DFT results

formula & symmetry & theory & volume per atom [Å³/atom] & experimental value \\
\hline
Ac$_4$Be$_3$O$_9$ & Amm2 & HSEsol & 15.3 & - \\
Pt$_3$CuAg$_5$ & Cmcm & r2SCAN+rVV10 & 15.7 & - \\
In$_5$P$_{18}$ & P3m1 & r2SCAN+rVV10 & 20.7 & - \\
KAgS & P4/nmm & rev-vdW-DF2 & 23.2 & - \\
MgZn$_4$O$_5$ & P4$_2$/m & r2SCAN+rVV10 & 12.2 & - \\
W$_6$MoSe$_6$S$_8$ & R3 & r2SCAN+rVV10 & 19.3 & - \\
Hf$_3$Si$_4$SbTe & Cmcm & DFT-r2SCAN & 18.8 & - \\
Cd$_2$GeTe$_4$ & I$\bar{4}$ & r2SCANh & 33.6 & - \\
CaHf4Ge4 & P21/c & DFT-r2SCAN & 19.7 & - \\
Ca$_3$Ga$_2$V$_3$O$_{12}$ & Ia$\bar{3}$d & DFT-r2SCAN & 11.8 & - \\
tin(IV) selenide (SnSe$_2$) & Fdd2 & r2SCAN+rVV10 & 34.1 & SnSe2 (P-3m1): volume 25.64 Å³/atom (diffraction) \\
LuHf$_2$ZrN$_5$ & Cmcm & DFT-r2SCAN & 12.4 & - \\